compound & space group & case & theory & average volume per atom [Å^3/atom] & measured \\
\hline
orthorhombic Nb₂MnB₄ & Immm, No. 71 & - & r2SCAN & 10 & - \\
hexagonal dipotassium oxide & P6₃/mmc, No. 194 & - & r2SCAN & 19 & K2O (Fm-3m): volume = 22.22 Å³/atom (diffraction) \\
ZnRuF7 & C2221 & - & r2SCAN+rVV10 & 12 & - \\
triclinic CdBr₂Cl₃ & P-1, No. 2 & - & r2SCAN+rVV10 & 28 & - \\
rhombohedral Fe₅Co₃Ni₂ & R-3m, No. 166 & - & r2SCAN & 11 & - \\
ilmenite-type zinc metagermanate & - & - & r2SCAN & 10 & - \\
triclinic Au₂IrWSe₆ & P-1, No. 2 & - & r2SCAN+rVV10 & 23 & - \\
NaAgCuAuS2 & I-4m2 & - & HSE06 & 20 & - \\
Zr3PtB3 & C2/c & no spin & r2SCAN & 14 & - \\
tetragonal Y₃AlH₄ & P4/mmm, No. 123 & - & r2SCAN & 15 & - \\
tetragonal NdZn₁₁ & I4₁/amd, No. 141 & - & r2SCAN & 16 & volume = 16.07 Å³/atom (diffraction) \\
AgFeO(SeO3) & Pca21 & - & r2SCAN+U+rVV10 & 13 & - \\
rhombohedral Fe₂W₂O₉ & R-3c, No. 167 & - & r2SCAN & 11 & - \\
NiBe & P213 & - & r2SCAN & 9 & - \\
orthorhombic Ba₃SnO₅ & Immm, No. 71 & no spin & r2SCAN & 18 & - \\
monoclinic BaCu₄O₅ & C2/m, No. 12 & - & r2SCAN & 14 & - \\
AlTi3N5 & P63/mmc & - & r2SCAN & 14 & - \\
cubic Fe₉Co₃Pt₄ & Pm-3m, No. 221 & - & r2SCAN & 13 & - \\
orthorhombic Re₂Ru₃Ir₇ & Amm2, No. 38 & - & r2SCAN & 14 & - \\
monoclinic TiSeF₈ & P2₁, No. 4 & - & r2SCAN+rVV10 & 14 & - \\
Ga2RuOS2 & P21/c & - & r2SCAN+rVV10 & 17 & - \\
rhombohedral Y₂Mn₃Ni & R-3m, No. 166 & no spin & r2SCAN & 15 & - \\
orthorhombic MgNiBO₄ & Pnma, No. 62 & - & HSE06 & 9 & - \\
monoclinic W₂MoN₅ & Cm, No. 8 & - & r2SCAN & 10 & - \\
monoclinic Zr₅NbC₅ & C2/m, No. 12 & - & r2SCAN & 14 & - \\
LaTh3Cr8Si8 & P4/mmm & - & r2SCAN & 18 & - \\
triclinic CuCrF₈ & P-1, No. 2 & - & r2SCAN+U+rVV10 & 13 & - \\
tetragonal VAu & P4/nmm, No. 129 & - & r2SCAN & 16 & - \\
MoBr3 & Fddd & - & r2SCAN+U+rVV10 & 29 & MoBr3 (Pmmn): volume = 28.70 Å³/atom (298 K, diffraction) \\
chalcopyrite silver aluminum telluride & - & - & r2SCAN & 31 & volume = 29.31 Å³/atom (diffraction) \\
trigonal AlHTe & P3m1, No. 156 & - & r2SCAN+rVV10 & 21 & - \\
MgIn2Ga & P1 & - & r2SCAN & 25 & - \\